With LDA+U, we obtain for cadmium nickel iron oxide (CdNiFe4O8) (space group R3m, no. 160) (same cell size and shape as MgNiFe4O8) a net spin moment of 1.57 μ_B/atom.

Calculations on Ge4Te3Se (space group R3m, no. 160) with HSE06 yield a calculated VBM–CBM gap of 0.28 eV.

Calculations on Rb2AgInCl6 double perovskite (-1% equibiaxial strain in (001)) with HSE06@PBE yield a calculated min. direct gap of 2.262 eV.

With PBE+D3(BJ), we obtain for zinc indium aluminum oxide (Zn2InAl3O8) (space group R-3m, no. 166) a hole effective mass mh* harmonically averaged over directions of 1.765 m₀.

Calculations on Sn2Pb3Si3 (space group Pm) (at 3 GPa) with PBE yield a longest Pb–X distance (X = first-shell neighbor) of 3.092 Å and a change in cell volume of -6.636 %.

Calculations on Ga2PAs (space group P-4m2, no. 115) with PBE yield a unit-cell parameter a of 3.981 Å, a c of 11.25 Å, a mass per unit volume of 4.570 g/cc and an average nearest-neighbor distance ⟨dNN⟩ of 2.430 Å.

Calculations on yttrium tantalate (space group P-4m2, no. 115) with HSE06@PBE yield a calculated VBM–CBM gap of 4.40 eV. In the lab, YTaO4 (phase not stated) shows an optical gap of 5.0 eV (luminescence excitation spectrum).

With PBEsol, we obtain for Ag2HgSiTe4 (space group I-42m, no. 121) a modulus of rigidity (Hill average) of 14.56 GPa, a Hill-averaged Young's modulus of 39.71 GPa, a second-order elastic constant C11 of 60.83 GPa, a second-order elastic constant C12 of 41.14 GPa, a second-order elastic constant C13 of 43.18 GPa and a second-order elastic constant C33 of 58.83 GPa.

With revPBE, we obtain for chromium gallium oxide (CrGa2O4) (space group Fd-3m, no. 227) (remark: not the ground state) a maximum atom-resolved spin moment of 3.543 μB.

With r²SCAN, we obtain for lead tin selenide (PbSnSe2) (space group R-3m, no. 166) (remark: doubtful: the gap is so narrow that the bands may be crossed or inverted) a calculated min. direct gap of 0.076 eV.

With PBE, we obtain for manganese niobium oxide (MnNbO4) (space group Cmmm, no. 65) (remark: not the ground state) a V/N of 11.6 A^3/atom.

Calculations on platinum palladium nickel germanide (Pt2PdNiGe4) (space group Pm, no. 6) with PBE yield a minimum distance from Ge to its nearest neighbors of 2.438 Å and a longest Ge–X distance (X = first-shell neighbor) of 2.942 Å.

Calculations on GeSiO4 (space group Cc, no. 9) (-1% equibiaxial strain in (100)) with PET-MAD-S 1.6 (machine-learned potential) yield a V/N of 14.5 A^3/atom.

With rSCAN, we obtain for the In-Ga-Bi compound InGaBi2 (space group R3m, no. 160) (same cell size and shape as InGaSb2) a DOS within ~0.2 eV of EF of 0.050 states/eV per atom.

Calculations on lanthanum yttrium aluminum oxide (LaYAl2O6) (space group R32, no. 155) with PBE yield a calculated min. direct gap of 4.634 eV.

Calculations on the Pt-Ni-Al compound PtNiAl2 (space group Pmn2_1, no. 31) with PBEsol yield a unit-cell parameter a of 4.122 Å, a b lattice parameter of 5.132 Å, a c of 5.145 Å, a mass per unit volume of 9.390 g/cc, an average nearest-neighbor distance ⟨dNN⟩ of 2.492 Å and a minimum distance from Pt to its nearest neighbors of 2.527 Å.

Calculations on magnesium tin oxide (MgSn2O3) (space group P3m1, no. 156) with RPBE yield a calculated VBM–CBM gap of 0.27 eV.

With LDA, we obtain for magnesium tin oxide (MgSn3O4) (space group P4mm, no. 99) an electron band mass of 0.44 m₀.

With PET-OMat-S (machine-learned potential), we obtain for Pb2HfZrO6 (space group P4mm) (+2% biaxial strain in the (100) plane, other dimensions held) an energy relative to the unstrained structure of 9.546 meV atom⁻¹ and a half-trace of the in-plane stress tensor (compression negative) of 4.815 GPa.

With PBE, we obtain for yttrium palladium silicide (YPd2Si2) (space group I4/mmm, no. 139) a V/N of 17.2 A^3/atom.

With HSE06@PBE, we obtain for RbAgGeF6 (space group P3m1) a calculated VBM–CBM gap of 5.04 eV.

Calculations on Ba2BiTaO6 (space group I4/m) (+2.4% uniaxial strain along [001]) with r²SCAN (remark: without LO-TO splitting) yield a highest-frequency Γ mode without LO–TO splitting of 764 cm^-1.

With r²SCAN, we obtain for dhcp aluminum (+1% equibiaxial strain in (0001)) (remark: without LO-TO splitting) a highest-frequency Γ mode without LO–TO splitting of 342 cm^-1.

With bond-order (force field), we obtain for zinc-blende GaAs (space group F-43m) (-1% biaxial strain in the (001) plane) a lowest optical phonon frequency at Γ (imaginary shown as negative) of 308.4 cm^-1.

With PBE, we obtain for the Tb-Co-In compound Tb6Co2In (space group Immm, no. 71) a V/N of 25.4 A^3/atom.

Calculations on cobalt niobium selenide (CoNbSe4) (space group P-6m2, no. 187) (-1% equibiaxial strain in (0001)) with rev-vdW-DF2 yield a unit-cell parameter a of 3.398 Å, a c of 11.62 Å, a mass per unit volume of 6.681 g/cc, an average nearest-neighbor distance ⟨dNN⟩ of 2.489 Å, a minimum distance from Co to its nearest neighbors of 2.383 Å and a longest Co–X distance (X = first-shell neighbor) of 2.383 Å.

Calculations on an ultrathin sheet of niobium tungsten telluride (NbWTe4) with WC yield a work function φ of 4.95 eV.

Calculations on B2 WMo (space group Pm-3m) with PBEsol yield a mass per unit volume of 15.01 g/cc, an average nearest-neighbor distance ⟨dNN⟩ of 2.719 Å, a unit-cell parameter a of 3.140 Å and a closest interatomic contact involving tungsten of 2.719 Å.

With MACE-MPA-0 (machine-learned potential), we obtain for iron cobalt silicide (FeCoSi4) (space group R-3m, no. 166) (+2.4% biaxial strain parallel to (0001), zero out-of-plane strain) an energy relative to the unstrained structure of 16.50 meV atom⁻¹ and a half-trace of the in-plane stress tensor (compression negative) of 7.921 GPa.

Calculations on calcium magnesium titanium oxide (CaMgTi2O6) (space group Imm2, no. 44) with rSCAN (remark: doubtful: it includes the strain energy of another functional's geometry) yield a formation energy of -3.31 eV per atom.

Calculations on B2 GdZn with PBE yield a V/N of 23.5 A^3/atom. Measurements on GdZn (Pm-3m) find a volume of 23.68 Å³/atom (diffraction).

With r²SCAN, we obtain for the Ru-In compound RuIn3 (space group P4_2/mnm, no. 136) a calculated VBM–CBM gap of 0.40 eV.